Computed values

Calculations on LiMg2O4 (Imma) with r2SCAN (remark: doubtful: it includes the strain energy of another functional's geometry) yield a formation energy of -1.67 eV atom⁻¹.
With MACE-MPA-0 (machine-learned potential), we obtain for SnSi5 (P-6m2) a formation energy of 0.10 eV atom⁻¹.
With MACE-MPA-0 (machine-learned potential), we obtain for orthorhombic PrMnCo (Ima2) (remark: doubtful: it relaxed to a cell whose proportions differ from the given one's by over 8%) a formation energy of 0.03 eV atom⁻¹.
Calculations on tetragonal BaBi<sub>2</sub>Pb (P4/mmm) with BLYP yield a formation energy of -0.48 eV atom⁻¹.
Calculations on trigonal ordered In<sub>0.125</sub>Ga<sub>0.875</sub>Se (P3m1) with PET-OMAD-S+D3(BJ) (machine-learned potential) yield a formation energy of -0.49 eV atom⁻¹.
Measurements on CdTe (F-43m) find a formation enthalpy of -101 kJ/mol (metal solution calorimetry). Calculations on hexagonal cadmium(II) telluride (optimized starting from the Cmc2_1 phase) with r2SCAN yield a formation energy of -0.56 eV atom⁻¹.
Calculations on ZrPtS2Se2 (P3m1) with PBE+D3(BJ) yield a formation energy of -1.00 eV atom⁻¹.
With PBEsol, we obtain for Hf2ZrTiN4 (Cm) (remark: doubtful: it includes the strain energy of another functional's geometry) a formation energy of -1.94 eV atom⁻¹.
With PBEsol, we obtain for trigonal MgCdZnTe<sub>3</sub> (P3m1) (remark: doubtful: it includes the strain energy of another functional's geometry) a formation energy of -0.50 eV atom⁻¹.
With r²SCAN+D3(BJ), we obtain for monoclinic CsInTe<sub>3</sub> (P2<sub>1</sub>/c) (remark: doubtful: it includes the strain energy of another functional's geometry) a formation energy of -0.70 eV atom⁻¹.
With PBEsol, we obtain for InAl4Sb5 (R3m) a formation energy of -0.09 eV atom⁻¹.
With PBE+D4, we obtain for MgZn3O4 (I-42m) (remark: doubtful: it includes the strain energy of another functional's geometry) a formation energy of -1.77 eV atom⁻¹.
With rev-vdW-DF2, we obtain for hexagonal RbPb2AsBr2 (P-6m2, hexagonal) a formation energy of -0.97 eV atom⁻¹.
With r2SCAN, we obtain for monoclinic Pb<sub>3</sub>Hg<sub>2</sub>Te<sub>5</sub> (C2/m) a formation energy of -0.29 eV atom⁻¹.
Calculations on TaNb4N5 (R-3m) with SevenNet-0 (machine-learned potential) yield a formation energy of -0.92 eV atom⁻¹.
Calculations on hexagonal ordered Si<sub>0.5</sub>Ge<sub>0.5</sub> (P6<sub>3</sub>/mmc) with optB88-vdW yield a formation energy of 0.46 eV atom⁻¹.